DFT results

We ran GGA-PBEsol on In3Ni2 (P-3m1) (P = 9 GPa) and found that its density of states within about 0.2 eV of the Fermi level is 0.304 states/eV per atom, its Drude plasma energy (mean over directions) is 5.459 eV, its Drude plasma energy (in the basal plane) is 5.835 eV, its Drude plasma energy (along c) is 4.615 eV, its resistivity times mean free path, ρλ (mean over directions) is 13.25 10⁻¹⁶ Ω m² and its resistivity times mean free path, ρλ (in the basal plane) is 11.83 10⁻¹⁶ Ω m².

We ran LDA on rock-salt BaO (Fm-3m) (at 1 GPa) and found that its hole mass (harmonic mean over directions) is 0.897 m_e.

When Ni3GeSi (Cmcm) is calculated with GGA-PBEsol, the density of states within about 0.2 eV of the Fermi level is 0.401 states/eV per atom.

We ran SevenNet-0 (machine-learned potential) on TaWSiN (Pmm2) (remark: doubtful: it relaxed to a cell whose proportions differ from the given one's by over 8%; without LO-TO splitting) and found that its highest zone-center phonon is 413 cm⁻¹.

We ran r2SCAN+rVV10 on AlBi2Pd3I2 (I-4m2) (P = 4.5 GPa) and found that its volume is 23 Å³ per atom.

We ran GGA-PBEsol on CuAlAs2P2 (C2) and found that its computed smallest direct gap is 1.098 eV.

When FeBiSc2O6 (Cm) is calculated with GGA-PBE, the largest spin moment on one atom is 4.303 μB.

When AgInTe2 (P3m1) is calculated with RPBE, the formation energy is -0.2 eV per atom. Measurements on AgInTe2 (I-42d) find a formation enthalpy of -123 kJ/mol, or -0.3187 eV/atom.

We ran PET-MAD-S 1.6 (machine-learned potential) on Nb2TaHfN4 (P3m1) and found that its lowest optical phonon at the zone centre (negative if imaginary) is 102.8 cm⁻¹.

We ran r²SCAN on Mg3Cu2O4Cl2 (I4/mmm) (at 3 GPa) and found that its density of states within about 0.4 eV of the Fermi level is 0.140 states/eV per atom.

When SnIn (P4/mmm) is calculated with GGA-PBEsol (remark: doubtful: the k-mesh, or the interpolation on it, may be too coarse), the density of states within about 0.4 eV of the Fermi level is 0.503 states/eV per atom and the energy relative to the C2/m order is 5.371 meV/atom.

When an ultrathin sheet of Tl4O3 (both in-plane lattice constants changed by -2%) is calculated with HSE06@PBE, the computed smallest direct gap is 2.183 eV.

When PtHfS4 (P2/m) (+1.6% biaxial strain in (001), no Poisson relaxation) is calculated with GGA-PBEsol, the hole mass (harmonic mean over directions) is 0.578 m_e.

When zinc-blende cadmium monoxide is calculated with MACE-MPA-0+D3(BJ) (machine-learned potential), the volume is 17 Å³ per atom. Measurements on CdO (Fm-3m) find a volume of 12.95 Å³/atom (diffraction).

We ran LDA on ferroelectric orthorhombic hafnium dioxide (+3% biaxial strain in (001), no Poisson relaxation) and found that its electron effective mass is 1.81 electron masses.

When rock-salt RbF (Fm-3m) is calculated with HSE06@PBE, the computed smallest direct gap is 7.599 eV. Experiment gives it a band gap of 10.0 eV (approximate value).

When gallium monoarsenide (R-3m) is calculated with GGA-PBE, the volume is 25 Å³ per atom. When GaAs (F-43m) is measured, the volume is 22.59 Å³/atom (diffraction).

When TiCoK2O4 (Pmm2) (P = 12 GPa) is calculated with GGA-PBEsol, the volume is 11 Å³ per atom.

When Pb8SSe3Te4 (C2/m) is calculated with optB88-vdW, the formation energy is -0.5 eV per atom.

When Co5MnO12 (C2/m) is calculated with r²SCAN, the computed band gap is 0.0 eV.

We ran GGA-PBE on Cd3AgPd3Co (P4mm) and found that its density of states within about 0.2 eV of the Fermi level is 0.667 states/eV per atom, its spin polarisation near the Fermi level is -53.80 % and its largest spin moment on one atom is 1.718 μB.

When indium trifluoride (R-3c) (P = 5 GPa) is calculated with r²SCAN, the lowest optical phonon at the zone centre (negative if imaginary) is 90.02 cm⁻¹.

We ran AM05 on ordered Hf0.75Zr0.25C (R-3m) ([0001] axis strained uniaxially by -0.75%) and found that its density of states within about 0.2 eV of the Fermi level is 0.145 states/eV per atom.

When ScGe2SbSe5 (P3m1) is calculated with rev-vdW-DF2, the volume is 24 Å³ per atom.

When Ge2Y2Te5 (P-3m1) is calculated with rVV10, the computed smallest direct gap is 0.906 eV.

When ScGa2AlO6 (R3) is calculated with GW (G0W0@PBEsol), the computed smallest direct gap is 6.154 eV.

When copper indium phosphorus selenide (P-31c) (-0.75% biaxial strain parallel to (0001)) is calculated with PBE+D3(BJ), the volume is 23 Å³ per atom.

When an ultrathin sheet of TiNbS4 (at the lattice parameters of NbWS4) is calculated with r²SCAN, the magnetic moment is 0.2 μB per atom.

When an ultrathin sheet of GeBi2S2Te2 (uniaxial ΔL/L_0 = +0.8% along the in-plane direction orthogonal to a shortest lattice vector) is calculated with r²SCAN (remark: doubtful), the electron affinity is 4.8 eV.

We ran r²SCAN on ordered Sn0.25Ge0.25Si0.5O2 (Cmm2) (-2% biaxial strain parallel to (001)) and found that its electron effective mass is 0.34 electron masses.

We ran PET-OMat-S (machine-learned potential) on BiPt2Y2Sb (R3m) and found that its formation energy is -1.1 eV per atom.

We ran GGA-PBE on ordered Mg0.5Cd0.5Se (P6_3mc) and found that its volume is 28 Å³ per atom.